Compound  Space group  System  observed  Method  Remark  Result
FeNiB  Fmmm  -3% (010) biaxial strain  -  DFT (PBE)  -  lattice constant a 4.086 Å; lattice constant b 7.227 Å; lattice constant c 7.017 Å; density 8.036 g/cm³; mean distance to the nearest neighbour 2.107 Å; shortest distance from Ni to its first shell of neighbours 2.155 Å
GeC3O8  C2  -  -  r2SCAN meta-GGA  -  lattice constant a 5.919 Å; lattice constant b 5.906 Å; lattice constant c 6.081 Å; density 3.697 g/cm³; mean distance to the nearest neighbour 1.405 Å; β of the conventional cell 90.09 °
Na3Hg  Fm-3m  under 3 GPa  Na3Hg (α, Na3As type, P63/mmc) at ambient pressure: density = 3.56 g/cm³ (307 K, X-ray density from lattice parameters)  DFT (PBEsol)  -  lattice constant a 7.219 Å; density 4.759 g/cm³; mean distance to the nearest neighbour 3.126 Å; shortest distance from Na to its first shell of neighbours 3.126 Å; longest distance from Na to its first shell of neighbours 3.126 Å; change in volume -13.81 %
Mo2SSe2Te  P3m1  under 8 GPa  -  PBE+D3(BJ)  -  lattice constant a 3.217 Å; lattice constant c 12.13 Å; density 7.781 g/cm³; mean distance to the nearest neighbour 2.492 Å; shortest distance from Te to its first shell of neighbours 2.671 Å; longest distance from Te to its first shell of neighbours 2.671 Å
WMoGeSi3  Pm  +2% biaxial strain in the (001) plane  -  DFT (PBEsol)  -  lattice constant a 6.583 Å; lattice constant b 3.289 Å; lattice constant c 7.855 Å; density 8.528 g/cm³; mean distance to the nearest neighbour 2.579 Å; shortest distance from W to its first shell of neighbours 2.576 Å
L12 PtAu3  -  uniaxial strain ∥ [111]: -1%  -  r2SCAN meta-GGA  -  lattice constant a 4.075 Å; density 19.28 g/cm³; mean distance to the nearest neighbour 2.868 Å; shortest distance from Pt to its first shell of neighbours 2.868 Å; longest distance from Pt to its first shell of neighbours 2.895 Å; mean transverse strain 0.426 %
clinopyroxene CaMgSi2O6  -  -2% (001) biaxial strain  CaMgSi2O6 (C2/c): a = 9.747, b = 8.932, c = 5.249 Å (powder XRD, on the paper's own axes); unstrained CaMgSi2O6 (diopside, C2/c): density = 3.31 g/cm³  DFT-LDA  -  lattice constant a 9.481 Å; lattice constant b 8.594 Å; lattice constant c 5.244 Å; density 3.484 g/cm³; mean distance to the nearest neighbour 1.714 Å; shortest distance from Ca to its first shell of neighbours 2.283 Å
Cu2CoSiS4  I-42m  +0.8% biaxial strain in the (001) plane  unstrained Cu2CoSiS4 (I-42m): a = 5.269, c = 10.336 Å (295 K, powder XRD); unstrained Cu2CoSiS4 (tetragonal, I-42m): density = 3.9764 g/cm³ (calculated from X-ray cell)  r2SCAN meta-GGA  -  lattice constant a 5.227 Å; lattice constant c 10.33 Å; density 4.028 g/cm³; mean distance to the nearest neighbour 2.207 Å; shortest distance from S to its first shell of neighbours 2.158 Å; longest distance from S to its first shell of neighbours 2.311 Å
InAl3P2As2  Pmm2  -  -  DFT (PBEsol)  -  lattice constant a 4.004 Å; lattice constant b 4.016 Å; lattice constant c 11.35 Å; density 3.707 g/cm³; mean distance to the nearest neighbour 2.425 Å
LiVS2  P-3m1  -  a = 3.38, c = 6.138 Å  DFT (PBE)  not the ground state  lattice constant a 3.486 Å; lattice constant c 6.059 Å; density 3.177 g/cm³; mean distance to the nearest neighbour 2.484 Å
PtCu4  R-3m  +1% (0001) biaxial strain  -  r2SCAN meta-GGA  -  lattice constant a 2.662 Å; lattice constant c 30.99 Å; density 11.77 g/cm³; mean distance to the nearest neighbour 2.537 Å; shortest distance from Cu to its first shell of neighbours 2.505 Å; longest distance from Cu to its first shell of neighbours 2.673 Å
InGa3Te4  P3m1  uniaxial strain ∥ [1-100]: -2%  -  PBE+D3(BJ)  -  lattice constant a 4.077 Å; lattice constant c 33.67 Å; density 5.645 g/cm³; mean distance to the nearest neighbour 2.619 Å; shortest distance from In to its first shell of neighbours 2.606 Å; longest distance from In to its first shell of neighbours 2.810 Å